{"compound": "(100)-oriented Ni2PtF8 surface", "space_group": "#12", "system": "9.2 Å film", "method": "HISS", "remark": "not the ground state", "net moment [μB/atom]": 0.36}
{"compound": "(110)-oriented Sc3Ru2Ni surface", "space_group": "#123", "system": "9.0 Å film", "method": "vdW-DF3-opt2", "density of states within about 0.2 eV of the Fermi level [states/eV per atom]": 0.788}
{"compound": "RbKCl2", "space_group": "Fm-3m", "system": "(110) surface, 5.4 Å film", "method": "DFT (PBEsol)", "electron affinity [eV]": 1.26}
{"compound": "RuNi4", "space_group": "Immm", "system": "(010) surface, 5.3 Å film", "method": "BEEF-vdW", "calculated band gap [eV]": 0.00}
{"compound": "(101)-oriented Zr5Ag surface", "space_group": "#123", "system": "12.2 Å film", "method": "HSE06 hybrid DFT", "work function [eV]": 3.36}
{"compound": "Fe2P-type Pt2Ge", "space_group": "#189", "method": "r2SCAN+SOC", "density of states within about 0.4 eV of the Fermi level [states/eV per atom]": 0.238}
{"compound": "Ca3SiO", "space_group": "#221", "method": "AM05", "calculated band gap [eV]": 0.00, "measured": "Ca3SiO (Pnma): band gap 0.87 eV (powder, diffuse reflectance)"}
{"compound": "LiLa2FeO6", "space_group": "#148", "system": "Cr incorporated on the Fe sublattice, 1 in 4", "method": "r2SCAN meta-GGA", "remark": "not the ground state", "lattice constant a [Å]": 5.457, "lattice constant c [Å]": 13.10, "mean distance from the doped site to its 6 nearest neighbours [Å]": 1.855, "change in volume per atom [%]": 0.400}
{"compound": "(001)-oriented Ag2Zn8Ga surface", "space_group": "#12", "system": "19.0 Å film", "method": "r2SCAN+rVV10", "work function [eV]": 4.26}
{"compound": "Sn2SSe2Te", "space_group": "#44", "method": "DFT (PBEsol)", "bulk modulus [GPa]": 34}
{"compound": "(110)-oriented W5As4 surface", "space_group": "#87", "system": "6.8 Å film", "method": "rev-vdW-DF2", "work function [eV]": 4.26}
{"compound": "CdZn2Te3", "space_group": "#44", "method": "PET-OMat-S (machine-learned potential)", "remark": "without LO-TO splitting", "top optical phonon [cm-1]": 168}